How well do first-principles methods describe W3Co3C (Fd-3m)?

Lattice constant a. Measurements give 11.01 Å (E9_3), 11.112 Å and 11.08 Å (E9_3). Calculations give 11.06 Å with PBE.